## rock-salt magnesium sulfide in Fm$\bar{3}$m, No. 225, ε_[001] = -1%, uniaxial
RPBE results
volume: 18.2 Å³ per atom
experiment: unstrained MgS (Fm-3m): volume 17.61 Å³/atom (diffraction)

## ordered Ge$_{1.5}$Si$_{1.5}$N$_{4}$ in Pm, No. 6, under biaxial strain of -1% in the (100) plane
GGA-PBEsol results
mean electron mass: 0.39 electron masses

## BeGeSb$_{2}$ in R3m, No. 160
MACE-MPA-0 (machine-learned potential) results
volume: 25.9 Å³ per atom

## scandium indium yttrium nitride Sc$_{4}$In$_{3}$YN$_{8}$ in Pm, No. 6
GGA-PBEsol results
volume: 12.1 Å³ per atom

## TaNbN2 in P3m1
DFT-LDA results
remark: doubtful: it includes the strain energy of another functional's geometry
energy of formation: -1.30 eV per atom

## Si3C2Ge in P63mc
PET-OMat-S (machine-learned potential) results
remark: without LO-TO splitting
top optical phonon: 836 cm⁻¹

## ordered Ga$_{0.5}$Al$_{0.5}$Bi in P$\bar{4}$m2, No. 115, shear strain of +3% between the [100] and [001] directions
GGA-PBE results
lowest optical phonon at the zone centre (negative if imaginary): 35.22 cm⁻¹

## GaSbSeTe$_{2}$, two-dimensional structure
vdW-DF results
remark: doubtful
electron affinity: 4.41 eV

## HfOS in P213
MACE-MPA-0+D3(BJ) (machine-learned potential) results
volume: 14.9 Å³ per atom

## rubidium sodium sulfide RbNa$_{5}$S$_{6}$ in Amm2, No. 38
HSE06@PBE results
calculated band gap: 1.85 eV

## CdHgS2 in P3m1, +2.4% biaxial strain in the (10-10) plane, other dimensions held
HSE06@PBE results
calculated smallest direct gap: 0.984 eV

## La6ZnGeC2 in P4/mmm
PBE+D3 results
calculated band gap: 0.00 eV